{"formula": "BaYCuSe3", "sg": "Cmcm", "xc": "r2SCAN meta-GGA", "cell volume per atom [Å³ per atom]": 25.9}
{"formula": "RbTlPbO2", "sg": "P21/c", "xc": "r2SCAN meta-GGA", "cell volume per atom [Å³ per atom]": 22.6}
{"formula": "Rb2BeCl4", "sg": "P21/m", "xc": "DFT (PBE)", "cell volume per atom [Å³ per atom]": 31.5}
{"formula": "EuNiGe", "sg": "P21/c", "xc": "r2SCAN meta-GGA", "cell volume per atom [Å³ per atom]": 20.3}
{"formula": "TaIr2Ge2", "sg": "Pnnm", "xc": "r2SCAN meta-GGA", "cell volume per atom [Å³ per atom]": 15.7}
{"formula": "MnSnO2", "sg": "Cc", "xc": "r2SCAN+U", "cell volume per atom [Å³ per atom]": 15.8}
{"formula": "MnGa2S4", "sg": "Pna21", "xc": "r2SCAN meta-GGA", "cell volume per atom [Å³ per atom]": 21.8, "measured": "MnGa2S4 (C2/c): volume = 20.77 Å³/atom (diffraction)"}
{"formula": "Li2CuCrO4", "sg": "Imma", "xc": "r2SCAN meta-GGA", "cell volume per atom [Å³ per atom]": 8.6}
{"formula": "HoS", "sg": "Fm-3m", "xc": "r2SCAN meta-GGA", "cell volume per atom [Å³ per atom]": 20.4, "measured": "volume = 20.40 Å³/atom (diffraction)"}
{"formula": "Gd2AlGe2", "sg": "Immm", "xc": "r2SCAN meta-GGA", "cell volume per atom [Å³ per atom]": 21.8, "measured": "Gd2AlGe2 (C2/c): volume = 21.62 Å³/atom (diffraction)"}
{"formula": "BaMg2Zn2", "sg": "I4/mmm", "xc": "r2SCAN meta-GGA", "cell volume per atom [Å³ per atom]": 26.0}
{"formula": "CaVF5", "sg": "C2/c", "xc": "DFT (PBE)", "cell volume per atom [Å³ per atom]": 15.0}